Calculated properties

According to PBEsol, zinc-blende AlAs [F-43m] (at 1 GPa) has a cell volume per atom of 23 A^3/atom. In experiments on AlAs (F-43m) at ambient pressure, the volume is 22.67 Å³/atom (diffraction).
According to PBE, zinc-blende AlP (+1.5% biaxial strain in the (001) plane) has a cell volume per atom of 21 A^3/atom.
According to PET-OMat-S (machine-learned potential), the titanium tantalum carbide TiTa<sub>2</sub>C<sub>3</sub> [I4/mmm] has a cell volume per atom of 11 A^3/atom.
According to r2SCAN, SiSn [P-6m2] has a cell volume per atom of 27 A^3/atom.